Calculated properties

formula & symmetry & case & functional & remark & result & lab value \\
\hline
Mg$_3$N$_2$ & P6$_3$/mmc, No. 194 & - & SevenNet-0 (machine-learned potential) & - & mean atomic volume 13 Å^3/atom & - \\
Ga$_3$Al$_2$As$_5$ & I$\bar{4}$m2, No. 119 & - & HSE03 & - & calculated direct band gap 1.670 eV & Al0.40Ga0.60As (alloy, F-43m): band gap 1.92 eV (film, 296 K, band-edge photoluminescence peak energy, composition by AES) \\
K$_4$HClBr$_2$ & P2/m, No. 10 & O$_\text{Cl}$, 1 out of 4 & r2SCAN+D4 & - & net spin magnetic moment per cell 1 μB & - \\
Zr5RhZn4 & P4/mmm & - & r2SCAN+SOC & - & DOS near E$_F$ (about ±0.2 eV) 0.472 states/eV per atom & - \\
In$_2$Al & C2/c, No. 15 & Ga$_\text{Al}$, 1 out of 8 & DFT (PBEsol) & - & energy of substitution -0.2 eV & - \\
Hf$_7$Zr$_3$ & Immm, No. 71 & - & HSEsol & - & calculated bandgap energy 0.0 eV & - \\
Pt$_5$SnSb & P4/mmm, No. 123 & - & BEEF-vdW & - & DOS near E$_F$ (about ±0.4 eV) 0.382 states/eV per atom & - \\
HfZr$_2$Ga$_2$ & P4/mbm, No. 127 & Sn$_\text{Ga}$, 1 out of 12 & hybrid DFT (HSE06) & - & energy of substitution 0.0 eV & - \\
WSSe & Pmma, No. 51 & - & r2SCAN+D3(BJ) & doubtful & conduction-band effective mass 0.49 mₑ & - \\
Lu$_2$Si$_2$O$_7$ & C2/m, No. 12 & Ta$_\text{Lu}$, Ta doping level: 12.5% & DD-r2SCANH & - & calculated maximum bandgap in the neighbourhood of the Fermi energy 4.473 eV; calculated HOMO-LUMO energy gap ΔE$_{HL}$ 3.403 eV; net spin magnetic moment per cell 2 μB; largest atomic spin magnetic moment 1.096 μB & undoped Lu2Si2O7 (C2/m): optical gap 7.15 eV (10 K, exciton peak in synchrotron VUV luminescence excitation) \\
FeRhCoGa & F$\bar{4}$3m, No. 216 & - & SevenNet-0 (machine-learned potential) & without LO-TO splitting & maximum zone-center phonon frequency (no LO-TO splitting) 218 cm-1 & - \\
SnGe$_4$Se$_3$Te$_2$ & P1, No. 1 & neutral Ge$_\text{Te}$ (3-fold site), 30-atom cell, chemical potentials of the pure elements & vdW-DF & doubtful: it relaxed to a cell whose proportions differ from the given one's by over 8% & formation energy E$_f$ 1.6 eV & - \\
MnRh$_5$In$_4$ & P4/mmm, No. 123 & - & DFT (PBEsol) & - & magnetic moment per atom 0.5 μB per atom & - \\
NpFe2Ge2 & I4/mmm & (100) surface, 4.0 Å film & DFT (PBEsol) & doubtful & DOS near E$_F$ (about ±0.2 eV) 1.015 states/eV per atom; spin polarisation of the electronic states near the Fermi level 46.37 % & - \\
HfZr$_2$B$_6$ & P$\bar{3}$1m, No. 162 & neutral V$_\text{B}$, periodic cell with 27 atoms & SG4 & - & DOS near E$_F$ (about ±0.4 eV) 0.199 states/eV per atom & - \\
TiCrAs & P-62m & - & DFT (PBEsol) & - & cell length a 6.555 Å; lattice constant c 3.291 Å; ρ$_{calc}$ 7.110 g cm⁻³; nearest-neighbor distance averaged over all atoms 2.459 Å; minimum atomic pair distance r$_{min}$ 2.354 Å & - \\
V-phase Sc$_2$AlSi$_2$(100) & - & 9.8 Å thick film & DFT (PBEsol) & - & WF 3.6 eV & - \\
NiCu$_4$Al$_2$(010) & Cm, No. 8 & 7.1 Å thick film & DFT (PBEsol) & - & surface energy σ 1.9 J m-2 & - \\
SrS$_3$ & Aea2, No. 41 & - & DFT (r2SCAN) & - & formation energy from the elements -1.2 eV atom⁻¹ & - \\
L12 MnNi$_3$(311) & Pm$\bar{3}$m, No. 221 & 4.2 Å thick film & HISS & - & magnetic moment per atom 1.6 μB per atom & - \\
V2S & P4/nmm & sheet, 3 layers & DFT-LDA & - & WF 4.6 eV & - \\
Nb$_6$WIr & Amm2, No. 38 & Ti$_\text{Nb}$ (site 1 of 4), 1 out of 24 & hybrid DFT (HSE06) & - & energy of substitution 0.3 eV & - \\
Cu2HgSnTe4 & I-42m & Cd substitutional on Sn (Cd_Sn), 1 in 4 & DFT (r2SCAN) & - & cell length a 6.216 Å; lattice constant c 12.46 Å; average distance from the dopant site to its 4 nearest neighbors 2.800 Å; relative change in mean atomic volume -0.665 % & - \\
Pd$_2$PtGe$_2$(010) & Cmc2$_1$, No. 36 & 6.8 Å thick film & hybrid DFT (HSE06) & doubtful: it includes the strain energy of another functional's geometry & surface energy σ 1.0 J m-2 & - \\
GaAl3PSb3 & Pm & In substituting for Al (site 1 of 3), 1 in 12 & HLE16 & - & calculated maximum bandgap in the neighbourhood of the Fermi energy 0.803 eV; calculated HOMO-LUMO energy gap ΔE$_{HL}$ 0.803 eV & - \\
SrRh$_2$Sn$_2$ & P4/nmm, No. 129 & neutral V$_\text{Rh}$ (5-fold site), periodic cell with 30 atoms & hybrid DFT (HSE06) & - & DOS near E$_F$ (about ±0.4 eV) 0.421 states/eV per atom & - \\
Y$_6$Au$_4$AlGa & I4/mmm, No. 139 & - & DFT (r2SCAN) & - & bulk modulus B$_0$ 83 GPa & - \\
chalcopyrite CuGaSe$_2$ & - & Zn$_\text{Cu}$, 1 out of 10 & DFT (r2SCAN) & - & cell length a 5.627 Å; lattice constant c 11.20 Å; average distance from the dopant site to its 4 nearest neighbors 2.466 Å; relative change in mean atomic volume 1.638 % & - \\
Ag$_2$RuBr$_6$ & R$\bar{3}$, No. 148 & - & MACE-MPA-0 (machine-learned potential) & doubtful: it includes the strain energy of another functional's geometry & formation energy from the elements -0.5 eV atom⁻¹ & - \\
InAl$_5$N$_3$As$_3$ & Cm, No. 8 & - & hybrid DFT (HSE06) & doubtful: it includes the strain energy of another functional's geometry & formation energy from the elements -0.5 eV atom⁻¹ & - \\
AgCuIn$_2$Bi$_2$ & F222, No. 22 & - & r2SCAN+rVV10 & - & DOS near E$_F$ (about ±0.4 eV) 0.359 states/eV per atom & - \\
RhCu$_5$ & R32, No. 155 & neutral V$_\text{Cu}$ (next to 10 Cu and 2 Rh), periodic cell with 24 atoms & hybrid DFT (HSE06) & - & DOS near E$_F$ (about ±0.4 eV) 0.308 states/eV per atom & - \\